Simulation summary

According to r2SCAN, triclinic Dy<sub>2</sub>Te<sub>4</sub>SO<sub>14</sub> in P-1 has a cell volume per atom of 14.4 A^3/atom. Experimentally, it has a volume of 14.26 Å³/atom (100 K, diffraction). According to r2SCAN+rVV10, Cs3K2AuSb2 in R-3m has a cell volume per atom of 40.0 A^3/atom. According to r2SCAN, monoclinic Ba<sub>3</sub>Sr<sub>7</sub>Ca<sub>2</sub> in P2/m has a cell volume per atom of 57.7 A^3/atom. At the r2SCAN+U level, triclinic Li<sub>2</sub>PbNpBr<sub>8</sub> in P-1 shows a cell volume per atom of 33.3 A^3/atom. According to r2SCAN, hexagonal CeNiSn in P6<sub>3</sub>/mmc has a cell volume per atom of 22.5 A^3/atom. Experimentally, CeNiSn (Pnma) has a volume of 21.77 Å³/atom (diffraction). According to r2SCAN, LuAl3(BO3)4 in R32 has a cell volume per atom of 8.9 A^3/atom. According to r2SCAN+rVV10, trigonal Na<sub>3</sub>Bi in P-3c1 has a cell volume per atom of 30.2 A^3/atom. According to r2SCAN+rVV10, orthorhombic Sr<sub>2</sub>ZnP in Amm2 has a cell volume per atom of 27.4 A^3/atom. According to r2SCAN, tetragonal LaFe<sub>9</sub>Al<sub>2</sub> in P4/mbm has a cell volume per atom of 14.4 A^3/atom. According to r2SCAN+rVV10, triclinic Pb<sub>4</sub>La<sub>2</sub>O<sub>7</sub> in P-1 has a cell volume per atom of 19.4 A^3/atom. Experimentally, it has a volume of 19.57 Å³/atom (293 K, diffraction). According to r2SCAN, monoclinic Sc<sub>3</sub>MnSi<sub>3</sub> in C2/m has a cell volume per atom of 17.4 A^3/atom. According to r2SCAN+rVV10, rhombohedral La<sub>8</sub>PtAs<sub>3</sub>Te<sub>4</sub> in R-3m has a cell volume per atom of 31.5 A^3/atom. At the r2SCAN+rVV10 level, Tl3InAt4 in I4/mmm shows a cell volume per atom of 43.6 A^3/atom. At the r2SCAN+rVV10 level, double perovskite Cs<sub>2</sub>NaErCl<sub>6</sub> shows a cell volume per atom of 29.7 A^3/atom. According to r2SCAN+rVV10, monoclinic Fr<sub>5</sub>RbH<sub>6</sub> in C2/m has a cell volume per atom of 31.7 A^3/atom. According to r2SCAN+U, NaSr2UF8 in No. 139 has a cell volume per atom of 15.7 A^3/atom. At the r2SCAN+rVV10 level, rhombohedral LiSc<sub>3</sub>Br<sub>8</sub> in R-3m shows a cell volume per atom of 26.7 A^3/atom. At the r2SCAN+rVV10 level, monoclinic CsTlOsCl<sub>6</sub> in C2 shows a cell volume per atom of 34.2 A^3/atom. According to r2SCAN, Ba3Ca2Mg7 in R-3m has a cell volume per atom of 35.3 A^3/atom. At the r2SCAN level, orthorhombic MnIr<sub>6</sub>Al<sub>5</sub> in Cmmm shows a cell volume per atom of 13.5 A^3/atom. According to r2SCAN+rVV10, monoclinic Tl<sub>2</sub>PrSmS<sub>4</sub> in P2/m has a cell volume per atom of 27.5 A^3/atom. According to r2SCAN, monoclinic CaCu<sub>2</sub>Sn<sub>2</sub> in C2/m has a cell volume per atom of 21.1 A^3/atom. At the r2SCAN level, tetragonal TiTa<sub>5</sub>W<sub>2</sub> in I4/mmm shows a cell volume per atom of 17.3 A^3/atom. According to r2SCAN, monoclinic CuSbS<sub>2</sub> in C2/c has a cell volume per atom of 21.6 A^3/atom. Measurements on CuSbS2 (Pnma) find a volume of 20.69 Å³/atom (diffraction). At the r2SCAN level, hexagonal LaNi<sub>2</sub>Zn<sub>3</sub> in P6/mmm shows a cell volume per atom of 16.1 A^3/atom. According to r2SCAN+rVV10, triclinic C<sub>14</sub>H<sub>16</sub>Cl<sub>2</sub>GaNP<sub>2</sub>S<sub>2</sub> in P-1 has a cell volume per atom of 12.3 A^3/atom. At the r2SCAN level, cubic V<sub>4</sub>Ni<sub>2</sub>C in Fd-3m shows a cell volume per atom of 11.4 A^3/atom. At the r2SCAN level, orthorhombic Li<sub>5</sub>PS<sub>4</sub>Cl<sub>2</sub> in Amm2 shows a cell volume per atom of 18.6 A^3/atom. At the r2SCAN level, rhombohedral HfFe<sub>3</sub>Co<sub>8</sub>Ga<sub>4</sub> in R-3m shows a cell volume per atom of 11.9 A^3/atom. At the r2SCAN level, orthorhombic BaMg<sub>2</sub>Zn<sub>6</sub> in Immm shows a cell volume per atom of 21.4 A^3/atom. At the r2SCAN+rVV10 level, monoclinic Na<sub>2</sub>TlGaBr<sub>4</sub> in P2/m shows a cell volume per atom of 29.4 A^3/atom. At the r2SCAN+rVV10 level, monoclinic CaSc<sub>5</sub>Bi<sub>6</sub> in C2/m shows a cell volume per atom of 27.7 A^3/atom.